Pd2Cd3 (space group P-3m1, no. 164); WC; volume per atom: 19.2 Å³/atom
ordered Cd0.25Hg0.75S0.25Te0.75 (space group R3m, no. 160); HSE06 hybrid DFT; conduction-band effective mass: 0.03 m_e
ordered MgHf0.5Ti0.5Ag4 (space group Immm, no. 71); HSE03; calculated band gap: 0.00 eV
Sn5C (space group P-6m2); PET-OMAD-S (machine-learned potential); volume per atom: 27.7 Å³/atom
MgZn4SSe4 (space group I-4m2), +2% uniaxial strain along [001]; HSE06 hybrid DFT; calculated band gap: 2.62 eV
TaNb2Au3 (space group P4/mmm, no. 123); DFT (PBEsol); E_f: -0.13 eV/atom
AsSb3Se4Te2 (space group Pm, no. 6); r2SCAN+D3(BJ); hole effective mass (harmonic mean over directions): 0.234 m_e
AuPd2In (space group P4/mmm); DFT (PBEsol); electronic density of states near the Fermi level (within about 0.2 eV): 0.178 states/eV per atom; ⟨vF⟩: 6.397 10⁵ m/s; Voigt–Reuss–Hill shear modulus: 63.00 GPa; polycrystalline Young's modulus (Hill): 168.0 GPa; elastic stiffness c11: 232.4 GPa; elastic stiffness c12: 123.2 GPa
TiCoIrAl (space group Pmmm); DFT-LDA; near-EF spin polarization: 5.71 %
Fr2AgAuS2 (space group C2/m, no. 12); HSE06 hybrid DFT; calculated band gap: 2.62 eV
Ti5NbCN5 (space group P3m1); r2SCAN meta-GGA; E_f: -1.68 eV/atom
SrCu2SiS4 (space group I-42m, no. 121); HSE06 hybrid DFT (remark: doubtful: it includes the strain energy of another functional's geometry); E_f: -1.03 eV/atom
CdLa3O (space group Pm-3m), +2% uniaxial strain along [110], other dimensions held; HSE12s; calculated band gap: 0.00 eV
cubic ZnS, +3% uniaxial strain along [110]; HSE06 hybrid DFT; calculated band gap: 3.25 eV [lab value: unstrained ZnS (cubic, F-43m): band gap = 3.8 eV (single crystal)]
Ca2HfZrAs4 (space group P2/m); r2SCAN meta-GGA; E_f: -1.39 eV/atom
CoNiCuGa2 (space group P3m1); DFT-LDA; electronic density of states near the Fermi level (within about 0.2 eV): 0.596 states/eV per atom
Ca3SSe2 (space group P-3m1, no. 164); r2SCAN meta-GGA; E_f: -2.36 eV/atom
Cu3Au3As2 (space group Fmmm, no. 69); DFT (PBEsol) (remark: doubtful: the cell and its end members may not have kept one structure); enthalpy of mixing ΔH_mix from the Pm-3m end members Cu3As and Au3As: -4.191 meV per atom
ordered Ba0.25Sr0.5Ca0.25Te (space group P2/m, no. 10), -0.5% biaxial strain in the (100) plane; rev-vdW-DF2; volume per atom: 37.2 Å³/atom
NbNi2Al3 (space group P4/mmm); MS2; volume per atom: 13.3 Å³/atom
rhombohedral WS2, +6.75% shear strain between [11-20] and [0001]; r2SCAN+D3(BJ)+SOC; strain-induced change in total energy: 4.084 meV per atom; shearing stress (τ): 1.048 GPa
Mg2La3Ag (space group P4/mmm, no. 123); HSE06 hybrid DFT (remark: without LO-TO splitting); highest phonon wavenumber at q = 0 (without LO–TO splitting): 204 cm^-1
Mg5SSe4 (space group Immm), +1.2% uniaxial strain along [010]; DFT (PBEsol) (remark: without LO-TO splitting); highest phonon wavenumber at q = 0 (without LO–TO splitting): 316 cm^-1
WRu2Ge (space group P4/mmm, no. 123); DFT (PBEsol); E_f: -0.13 eV/atom
rock salt YS (space group Fm-3m, no. 225); PET-OMAD-S (machine-learned potential); Voigt–Reuss–Hill shear modulus: 40.73 GPa; polycrystalline Young's modulus (Hill): 107.1 GPa; elastic stiffness c11: 244.8 GPa; elastic stiffness c12: 21.95 GPa; elastic stiffness c44: 17.50 GPa; highest Γ-point phonon frequency of the simulation cell: 301.4 cm^-1 [lab value: shear modulus = 48.9 GPa (from the elastic constants, on a single crystal), Young's modulus = 125.5 GPa (single crystal, isotropic average of ultrasonic single-crystal elastic constants), C11 = 250 GPa, C12 = 20 GPa, C44 = 30 GPa]
Ca2La4CoNi3 (space group Cm, no. 8), -2% biaxial strain in the (001) plane; r2SCAN meta-GGA; longest Ca–neighbour distance in the first coordination sphere: 3.646 Å; εzz (z normal to the (001) plane): 2.750 %
BaPt2Cu3 (space group P6/mmm, no. 191); DFT (PBEsol); resistivity ρ at 300 K: 16.0 μΩ cm
YScS3 (space group C2/m, no. 12); optPBE-vdW (remark: doubtful); conduction-band effective mass: 0.80 m_e
Sn2SiGe4C (space group Cm, no. 8); PET-MAD-S 1.6 (machine-learned potential); E_f: 0.32 eV/atom
Sc2PN (space group P4/mmm, no. 123); AM05; volume per atom: 14.8 Å³/atom
K2HOCl (space group P21/m, no. 11), +1% uniaxial strain along [001]; r2SCAN meta-GGA; total (electronic + ionic) dielectric constant: 5.9
ScCuRhSi2 (space group I-4m2, no. 119); DFT (PBEsol); bulk modulus: 153 GPa